Simulation summary

Na2HgSe2 (Ibam)
functional: r²SCAN+rVV10
net moment: 0.0 μB per atom

EuH2B2O5 (P31m)
functional: r2SCAN
volume: 8 Å³ per atom

Si3O4BrCl3 (C2)
functional: r2SCAN
volume: 27 Å³ per atom

HfW2N4 (Pnnm)
functional: r2SCAN
shear modulus: 191 GPa
Young's modulus: 466 GPa

CaHf2O2 (R-3m)
functional: r2SCAN
bulk modulus: 163 GPa

La2NiGaI (P-6m2)
functional: r2SCAN
volume: 28 Å³ per atom

NaLi3Cl4 (I-42m)
functional: r²SCANh
net moment: 0.0 μB per atom

VBr2Cl (Fddd)
functional: r²SCAN+U
computed least direct gap: 1.39 eV

LiCaZnO2F (P3m1)
functional: HSE06
computed band gap: 4.2 eV

CuMn2F6 (Cmmm)
functional: r²SCAN+U
largest atomic moment: 4.04 μB
magnetisation: 0.79 T
size of the spin polarisation at Fermi level: 100 %
lead of parallel spins over the best other order: 24 meV per magnetic atom

S8O (P21)
functional: r²SCAN+D4
energy of formation: -0.1 eV per atom

NiAl2GeO6 (R3)
functional: r2SCAN
computed least direct gap: 3.41 eV

Zn2Au2Cr3O12 (C2)
functional: PBE
net moment: 0.0 μB per atom

ThCo3Ni2 (P6/mmm)
functional: r2SCAN
density: 10.39 g/cm³
energy above competing phases: 5 meV/atom
cohesive energy: 5.10 eV/atom
states at Fermi level: 0.79 per eV per atom

Dy3ScS4 (P4/mmm)
functional: r2SCAN
remark: 4f levels left out
computed band gap: 0.0 eV

CuFeCrO4 (Imma)
functional: r²SCAN+U
density: 5.36 g/cm³

EuIrP (P213)
functional: r2SCAN
largest atomic moment: 6.72 μB
magnetisation: 1.31 T
size of the spin polarisation at Fermi level: 79 %
lead of parallel spins over the best other order: 3 meV per magnetic atom

FeGa4N5 (C2), transition: Néel
functional: r²SCAN+rVV10 fit to orders, mean field
mean-field Néel temperature by the fit to orders: 1764 K

ZnV2O4 (Fd-3m)
functional: r2SCAN
density: 5.26 g/cm³
energy above competing phases: -39 meV/atom
cohesive energy: 5.57 eV/atom
measured: density 5.16 g/cm³ (spinel, X-ray density)

Ba2Fe2O5 (I4/mmm)
functional: r²SCAN+rVV10
largest atomic moment: 3.68 μB
magnetisation: 0.89 T
measured: BaFeO2.5 (monoclinic vacancy-ordered perovskite, P21/c): ordered moment 4.2 μB (for Fe, 300 K, neutron powder diffraction)

TlAu3Se2 (P-3m1)
functional: r²SCAN+rVV10
energy of formation: -0.1 eV per atom

Cr2VS3 (P63/mcm)
functional: r2SCAN
energy of formation: -1.0 eV per atom

LiDyO2 (P21/c)
functional: HSE06
remark: 4f levels left out
computed least direct gap: 5.59 eV

LuCo5Pt4 (I4/mmm), double counting: fixed, kelvin: 600
functional: PBEsol+DMFT at 600 K with a fixed double counting, paramagnetic
paramagnet's gap by DMFT: 0.0 eV
mass enhancement by DMFT: 3.8
electronic heat capacity coefficient γ by DMFT, per formula unit: 270.8 mJ/(mol K²)
paramagnet's largest lasting local moment along one axis by DMFT: 1.4 μB
largest instantaneous local moment along one axis by DMFT: 1.82 μB

KTlI2 (I41/amd)
functional: r2SCAN
computed band gap: 3.3 eV

CsPtUNSe (P4/nmm)
functional: PBE
volume: 24 Å³ per atom

TlMn2F6 (Fm-3m)
functional: r2SCAN
density: 5.37 g/cm³
energy above competing phases: 20 meV/atom
cohesive energy: 4.22 eV/atom
states at Fermi level: 0.16 per eV per atom

Sr2ScOsO6 double perovskite
functional: r2SCAN
energy to give off O2: 4.98 eV per molecule
mass that the first step gives off as O2: 7.9 %

TiVMn (Imma)
functional: PBEsol
density: 6.43 g/cm³
states at Fermi level: 0.57 per eV per atom

BaCrSi2O6 (I4/mmm)
functional: r²SCAN+rVV10
shear modulus: 31 GPa
Young's modulus: 83 GPa

U4NbN5 (I4/m)
functional: r2SCAN
net moment: 0.6 μB per atom

Li3TcO4 (I-42m)
functional: r2SCAN
energy of formation: -1.9 eV per atom